Simulation summary

HSE06+D3 run on Zr3Hf2Se10 [C2/m], two-dimensional structure, 2 ML finished: calculated smallest valence-to-conduction band gap at the same k-point = 1.180 eV
DFT (LDA) run on CdO [P63/mmc], (0001) surface, 7.1 Å film finished: calculated smallest valence-to-conduction band gap at the same k-point = 0.369 eV; vs experiment: bulk CdO (phase not stated): smallest direct gap = 2.28 eV (100 K, thermoreflectance)
DFT-PBEsol run on Ag2CaS2 (11-20) surface [P-3m1], 10.3-Å-thick slab finished: calculated smallest valence-to-conduction band gap at the same k-point = 0.948 eV
hybrid DFT (HSE06) run on Cd5Se3Te2 [I-4m2] finished: calculated smallest valence-to-conduction band gap at the same k-point = 1.301 eV; vs experiment: CdSe0.6Te0.4 (hexagonal, P63mc): band gap = 1.55 eV (film, optical absorption)
HISS run on WSTe [R3m], two-dimensional structure, 2 ML finished: calculated smallest valence-to-conduction band gap at the same k-point = 2.174 eV, hole conductivity effective mass (directional harmonic mean) = 0.563 m0
HSE12 run on Au2CsP (010) surface [Cmcm], 14.4-Å-thick slab finished: calculated smallest valence-to-conduction band gap at the same k-point = 1.871 eV
hybrid DFT (HSE06) run on Ga4AlP4Sb [Cm], (010) surface, 3.9 Å film finished: calculated smallest valence-to-conduction band gap at the same k-point = 2.591 eV
hybrid DFT (HSE06) run on HgMgSe2 (100) surface [Pna2_1], 7.4-Å-thick slab finished: calculated smallest valence-to-conduction band gap at the same k-point = 2.345 eV